Simulation summary

According to PET-OMAD-S (machine-learned potential), Ta2MoSi2 in P4/mbm has a Voigt–Reuss–Hill shear modulus of 114.3 GPa, an E_Hill of 290.9 GPa, an elastic stiffness coefficient c11 of 365.4 GPa, an elastic stiffness coefficient c12 of 144.9 GPa, an elastic stiffness coefficient c13 of 153.6 GPa and an elastic stiffness coefficient c33 of 290.8 GPa.
At the PET-OMat-S (machine-learned potential) level, CaYTeSe in R3m (remark: without LO-TO splitting) shows a highest-frequency Γ mode without LO–TO splitting of 187 cm^-1.
At the r2SCAN meta-GGA level, Mg2ScWO6 in C2/m shows a Mg–neighbour distance averaged over the 5 closest atoms of 2.117 Å.
According to HSE06 hybrid DFT, Fr2TlInCl6 in Fm-3m (remark: without LO-TO splitting) has a highest-frequency Γ mode without LO–TO splitting of 277 cm^-1.
According to HSE06 hybrid DFT, Na2CsNbO4 in I-42m ((001) plane strained biaxially by -3%) has a cell volume per atom of 17.8 A^3/atom.
At the DFT (PBEsol) level, Ag2ZnGeS3Te in Cm (remark: doubtful: the gap is so narrow that the bands may be crossed or inverted) shows a calculated smallest valence-to-conduction band gap at the same k-point of 0.055 eV.
According to QSGW, MgZn3Se4 in P-4m2 has a calculated bandgap of 3.56 eV.
According to r2SCAN meta-GGA, MgZnTe2 in Pmc21 (+1.2% biaxial strain in the (100) plane) has a cell volume per atom of 31.6 A^3/atom.
According to AM05, TiPtCu2 in Cmcm has a DOS within ~0.2 eV of E_F of 0.893 states/eV per atom.
According to TM, GaAlPBi in Pmm2 has an E_f of -0.03 eV/atom.
According to PET-OMAD-S (machine-learned potential), Zn3Al in I4/mmm has a cell volume per atom of 14.6 A^3/atom.
According to r²SCAN+D3(BJ), Bi2OS2 in P4/nmm ((110) plane strained biaxially by +3%) (remark: without LO-TO splitting) has a highest-frequency Γ mode without LO–TO splitting of 470 cm^-1.
According to rVV10, TaNbNi in Cmmm has a DOS within ~0.4 eV of E_F of 0.948 states/eV per atom.
According to r2SCAN meta-GGA, CdGeO3 in R-3c has a harmonic average of the effective mass of holes over crystal directions of 1.916 mₑ and a highest Γ-point phonon frequency of the simulation cell of 760.6 cm^-1.
According to SevenNet-l3i5 (machine-learned potential), Ta2V3C2N3 in P3m1 (remark: without LO-TO splitting) has a highest-frequency Γ mode without LO–TO splitting of 906 cm^-1.
At the DFT (PBEsol) level, Pd2InGa in P4/mmm (remark: without LO-TO splitting) shows a highest-frequency Γ mode without LO–TO splitting of 179 cm^-1.
According to r2SCAN meta-GGA, ZrSnS2Se2 in Imm2 has an E_f of -1.02 eV/atom.
According to MACE-MPA-0 (machine-learned potential), Ga4SbPBi2 in I-4 has a Voigt–Reuss–Hill shear modulus of 23.26 GPa, an E_Hill of 60.53 GPa, an elastic stiffness coefficient c11 of 71.11 GPa, an elastic stiffness coefficient c12 of 41.05 GPa, an elastic stiffness coefficient c13 of 40.80 GPa and an elastic stiffness coefficient c33 of 68.94 GPa.
At the PET-OMat-S (machine-learned potential) level, GaAl5P5Sb in P3m1 shows an elastic stiffness coefficient c44 of 37.38 GPa, a Poisson's ratio ν_H in the Hill approximation of 0.263, an empirical Vickers hardness estimate of 6.136 GPa, a polycrystalline P-wave velocity of 6.487 km s⁻¹, a polycrystalline transverse sound velocity of 3.680 km s⁻¹ and a θ_D from the mean sound velocity of 433.5 K.
At the HSE12s level, AuCu2 in C2/m shows a DOS within ~0.4 eV of E_F of 0.215 states/eV per atom.
According to r2SCAN meta-GGA, RhIn2 in Fm-3m has a calculated bandgap of 0.00 eV.
At the r2SCAN meta-GGA level, Ba2Lu2Ag2SeS5 in Cm shows a harmonic average of the effective mass of holes over crystal directions of 0.562 mₑ.
Experiment gives unstrained PtSi (Pnma) a volume of 14.79 Å³/atom (diffraction). At the SevenNet-l3i5 (machine-learned potential) level, orthorhombic PtSi in Pnma (+3% biaxial strain in the (100) plane) shows a cell volume per atom of 15.9 A^3/atom.
According to DFT (PBEsol), Nb2H in C2/m has an E_f of -0.18 eV/atom.